DFT results

We ran LDA on PdAl₂ in Fm3̄m, cubic and found that its volume is 16.6 Å³/atom.
When potassium bismuth sulfide (KBiS₂) in P3̄m1, trigonal is calculated with HISS, the volume is 27.2 Å³/atom. Experiment gives KBiS2 (R-3m) a volume of 27.18 Å³/atom (293 K, diffraction).